First-principles data

Crystal	Space group	System	experiment	Functional	Remark	Result
Ag$_{2}$S	Cmcm, No. 63	-	-	DFT (PBEsol)	without LO-TO splitting	maximum zone-center phonon frequency (no LO-TO splitting) 293 cm⁻¹
FeCo$_{2}$Pd	P$\bar{6}$m2, No. 187	-	-	EAM (force field)	-	bulk modulus K 160 GPa
Fe$_{2}$Co$_{3}$Pt$_{3}$	P$\bar{4}$m2, No. 115	(001)-plane biaxial strain: +1.6%	-	DFT (PBE)	-	calculated band gap 0.00 eV
Pt4Bi7Sb	R3	-	-	SevenNet-l3i5 (machine-learned potential)	-	volume per atom 26.2 Å3/atom
Sn2PbSi	P-4m2	on the lattice of Sn2GeSi	-	PET-MAD-S 1.6 (machine-learned potential)	without LO-TO splitting	maximum zone-center phonon frequency (no LO-TO splitting) 378 cm⁻¹
S	P3$_{1}$21, No. 152	-	S (Fddd): volume 25.76 Å³/atom (298 K, diffraction)	DFT (PBE)	doubtful	volume per atom 34.0 Å3/atom
InAlO$_{3}$	R3, No. 146	-	-	SevenNet-0+D3(BJ) (machine-learned potential)	-	G$_{VRH}$ 75.46 GPa; Young's modulus (Voigt–Reuss–Hill average) 198.4 GPa; maximum zone-centre phonon frequency ω$_{max}$ of the modelled cell 668.3 cm⁻¹; total energy with respect to the R32 configuration with 75% unlike-atom pairs 1.733 meV/atom; Poisson's ratio (Voigt–Reuss–Hill average) 0.315; aggregate compressional wave velocity V$_{P}$ 6.860 km/s
TaNb$_{4}$N$_{5}$	P$\bar{6}$m2, No. 187	(11$\bar{2}$0)-plane biaxial strain: +2.4%	-	WC	-	calculated band gap 0.00 eV
Cs3AgO	P63/mmc	-3% biaxial strain in the (10-10) plane	-	DFT (PBEsol)	-	ε(0) 10.9
HfSnSe4	-	sheet, +2% uniaxial strain along a shortest lattice vector, other dimensions held	-	optB86b-vdW	-	calculated band gap 0.00 eV
Si5C4Ge	I-4	-1% biaxial strain in the (001) plane	-	DFT (PBE)	-	a-axis length 7.199 angstrom; c-axis length 4.655 angstrom; crystallographic density D$_{x}$ 3.594 g cm⁻³; mean NN distance 1.951 angstrom; shortest Ge–X distance (X in the first shell) 2.263 angstrom; longest Ge–X distance (X = first-shell neighbor) 2.263 angstrom
Sn$_{3}$Pb$_{2}$Si	P3m1, No. 156	same cell size and shape as Sn$_{3}$Ge$_{2}$Si	-	DFT (PBEsol)	-	mean NN distance 2.580 angstrom; mean bond length between the Pb site and its 4 nearest neighbours 2.668 angstrom